Within HSEsol, monoclinic dipotassium trimolybdate in C2/c, #15 is found to have a volume of 16.2 Å³ per atom. In the lab, K2Mo3O10 (C2/c) shows a volume of 16.02 Å³/atom (diffraction).

Within vdW-DF3-opt2, tetragonal tungsten(VI) oxytetrachloride in I4, #79 (remark: without LO-TO splitting) is found to have a top optical phonon of 768 cm⁻¹.

monoclinic lithium azide in C2/m, #12 was studied in optB86b-vdW, where its lattice constant a equals 5.538 Å, its lattice constant b equals 3.282 Å, its lattice constant c equals 4.870 Å and its cell angle β equals 104.86 degrees. Experimentally, it has a = 5.627, b = 3.319, c = 4.979 Å (on the paper's own axes).

Within r2SCAN+rVV10, SbSeI in Pnma is found to have a highest phonon at Γ with LO-TO splitting of 223 cm⁻¹.

tetragonal barium tungsten oxide was studied in r2SCAN+D3, where its static permittivity equals 8.6. Experiment gives BaWO4 (I41/a) a static permittivity of 8.2 (ceramic, microwave).

Within DFT-LDA, orthorhombic perovskite samarium scandium oxide is found to have a bulk modulus of 191 GPa.

Within r2SCAN+rVV10, monoclinic trisodium hexafluoroaluminate in P21/c, #14 is found to have a volume of 11.3 Å³ per atom. In experiments on it, the volume is 11.75 Å³/atom (diffraction).

Within AM05, orthorhombic Au3Hf in Pmmn, #59 is found to have a lattice constant a of 4.774 Å, a lattice constant b of 5.985 Å and a lattice constant c of 4.886 Å.